copper monotelluride (CuTe), two-dimensional structure / PBEsol / unit cell dimension a: 3.179 angstrom / b: 3.964 angstrom / average nearest-neighbor distance ⟨dNN⟩: 2.576 angstrom / geometric thickness (center to center of the outermost atoms): 3.817 angstrom / shortest Cu–neighbor distance in the first coordination shell: 2.576 angstrom / longest Cu bond length in the first coordination shell: 2.692 angstrom
Hg2BiCl (R3m, rhombohedral), P = 1 GPa / PBE / relative volume change: -5.247 %
CdZnO2 (P-4m2) / HSE06 / computed band-gap energy: 1.45 eV
CoCuSbP (P3m1, trigonal), (11-20) biaxial strain, ε = +1% / RPBE / density of states within about 0.2 eV of the Fermi energy: 0.553 states/eV per atom / mean Fermi speed: 4.818 10⁵ m/s / ΔE vs. the undeformed cell: 1.275 meV/atom / ⟨σ∥⟩ (tension positive): 1.226 GPa
L12 Ag3Au (Pm-3m, cubic) / revPBE / cell volume per atom: 18.3 Å³ per atom
δ′-niobium nitride / PBE / θD from the mean sound velocity: 704.5 K [lab value: NbN (hexagonal epsilon-NbN, P63/mmc): Debye temperature = 738 K (ceramic, 300 K, from elastic constants, ultrasonic interferometry)]
SnSiGe2 (P-4m2, tetragonal) / r2SCAN / C33: 114.5 GPa / C44: 56.94 GPa / Poisson's ratio (Voigt–Reuss–Hill average): 0.218 / hardness (Vickers, empirical estimate): 7.099 GPa / speed of sound (longitudinal, polycrystalline): 5.163 km/s / speed of sound (shear waves, polycrystal): 3.100 km/s
stannite Cu2CdSiTe4 / PBEsol / computed band-gap energy: 0.39 eV
InGa3Al2N6 (Cm) / PET-OMat-S+D3(BJ) (machine-learned potential) / lowest ω_opt(Γ) (< 0 if imaginary): 103.3 1/cm
InAl2P3 (P3m1, trigonal), (0001) biaxial strain, ε = -2.4% / HSE06 / computed smallest direct gap: 2.725 eV
ZrTiN2 (Cm, monoclinic) / r2SCAN / volumetric mass density: 6.345 g cm⁻³ / average nearest-neighbor distance ⟨dNN⟩: 2.147 angstrom / unit cell dimension a: 13.68 angstrom / b: 3.141 angstrom / c-axis lattice parameter: 6.274 angstrom / β (conventional cell): 103.3 °
RuCo2Ni (P4/mmm, tetragonal) / r2SCAN (remark: not the ground state) / density of states within about 0.2 eV of the Fermi energy: 1.086 states/eV per atom / mean Fermi speed: 2.929 10⁵ m/s / spin polarization near the Fermi level: -35.15 % / maximum local spin moment: 1.836 μB